{"compound": "KAlO2", "space_group": "Pbca", "system": "biaxially strained by -0.8% in the (001) plane", "method": "HSE06", "remark": "doubtful", "hole eff. mass (directional harmonic avg.) [m0]": 3.510}
{"compound": "Ge3Cl2Br4", "space_group": "P-3m1", "method": "rev-vdW-DF2", "volume per atom [A^3/atom]": 28.2}
{"compound": "Ga4SbBi3", "space_group": "R3m", "method": "PET-MAD-S 1.6 (machine-learned potential)", "volume per atom [A^3/atom]": 31.3}
{"compound": "Co2NiGa", "space_group": "P4/mmm", "system": "on the lattice of Pt2NiGa", "method": "LDA", "total magnetic moment per atom [Bohr magnetons per atom]": 0.76}
{"compound": "Np2Rh2Sn", "space_group": "P4/mbm", "method": "r2SCAN", "volume per atom [A^3/atom]": 21.2}
{"compound": "MnPdP", "space_group": "P-62m", "system": "spins 120° order", "method": "LDA", "calculated energy band gap [eV]": 0.00}
{"compound": "FeNi2Au", "space_group": "R-3m", "system": "biaxially strained by +1.5% in the (0001) plane", "method": "LDA", "N(E) within ~0.2 eV of EF [states/eV per atom]": 1.004, "average band velocity magnitude at EF [10⁵ m/s]": 3.203, "spin polarisation near the Fermi level [%]": -67.14, "maximum local spin moment [μB]": 2.825}
{"compound": "NbS", "space_group": "P4/nmm", "method": "PBEsol", "N(E) within ~0.2 eV of EF [states/eV per atom]": 0.714}
{"compound": "FeCoPtNi", "space_group": "P2/m", "system": "+2% biaxial strain in the (100) plane, other dimensions held", "method": "vdW-DF-C09", "N(E) within ~0.2 eV of EF [states/eV per atom]": 0.888, "average band velocity magnitude at EF [10⁵ m/s]": 3.231, "spin polarisation near the Fermi level [%]": -57.54, "maximum local spin moment [μB]": 2.866}
{"compound": "Ga7P3AsSb3", "space_group": "Imm2", "method": "OFR2", "remark": "doubtful: it includes the strain energy of another functional's geometry", "formation energy [eV per atom]": 0.03}
{"compound": "PtAuIn3", "space_group": "P2/m", "method": "MACE-MPA-0 (machine-learned potential)", "bulk modulus B0 [GPa]": 74}
{"compound": "Na2SrBe2F8", "space_group": "R-3m", "method": "PBEsol", "formation energy [eV per atom]": -3.25}
{"compound": "Hf2VS5Te", "space_group": "P3m1", "method": "PBEsol+DMFT", "largest long-lived d-shell local moment in the paramagnetic state [μB]": 1.212, "max. d-shell μ_inst [μB]": 2.001, "quasiparticle mass enhancement factor m*/mb": 2.160}
{"compound": "C2I4O2Pt2", "space_group": "C2/c", "system": "+0.8% biaxial strain in the (010) plane", "method": "r²SCAN+D3(BJ)", "remark": "doubtful", "me* [m0]": 1.93}
{"compound": "Ba2Zn7In", "space_group": "P-4m2", "method": "PBEsol", "volume per atom [A^3/atom]": 22.0}
{"compound": "InMoIr2", "space_group": "P4/mmm", "method": "HSE06", "remark": "without LO-TO splitting", "ω_max(Γ) [cm^-1]": 253}
{"compound": "Mn3CdGe2", "space_group": "P6/mmm", "method": "SevenNet-0 (machine-learned potential)", "bulk modulus B0 [GPa]": 82}
{"compound": "Pb2Sn3HgTe6", "space_group": "C2/m", "system": "-0.8% uniaxial strain parallel to [010]", "method": "r2SCAN", "cell length a [Å]": 19.88, "unit-cell edge length b [Å]": 4.482, "unit-cell parameter c [Å]": 8.975, "crystal density [g/cm³]": 7.404, "average nearest-neighbour interatomic distance [Å]": 3.142, "shortest Hg nearest-neighbour distance [Å]": 3.144}
{"compound": "In2Ga3AlAs6", "space_group": "C222", "system": "-1.5% biaxial strain in the (001) plane", "method": "TM", "volume per atom [A^3/atom]": 23.9}
{"compound": "ordered Hf0.5Ti0.5Ag5", "space_group": "I4/mmm", "system": "+1% uniaxial strain parallel to [001]", "method": "BEEF-vdW", "N(E) within ~0.4 eV of EF [states/eV per atom]": 0.582}
{"compound": "TbMnSb2", "space_group": "P4/nmm", "method": "HISS", "calculated energy band gap [eV]": 0.00}
{"compound": "ordered HfS0.5Se1.5", "space_group": "Pm", "method": "rev-vdW-DF2", "calculated direct gap Eg,dir [eV]": 0.613, "expt.": "HfS0.5Se1.5 (alloy, P-3m1): band gap = 1.35 eV (300 K, optical absorption edge)"}
{"compound": "TiWNi2Si2", "space_group": "P21/m", "system": "10 GPa", "method": "LDA", "calculated energy band gap [eV]": 0.00}
{"compound": "PdGeS", "space_group": "Pca21", "system": "+1.5% biaxial strain in the (010) plane, other dimensions held", "method": "mBJ", "energy at which optical absorption first reaches 10 per micrometre [eV]": 1.009, "reflectance (589 nm) [%]": 52.79, "real refractive index (589 nm)": 4.765, "extinction coefficient at 589 nm": 2.672, "real refractive index (193 nm)": 1.390, "extinction coefficient at 193 nm": 1.673}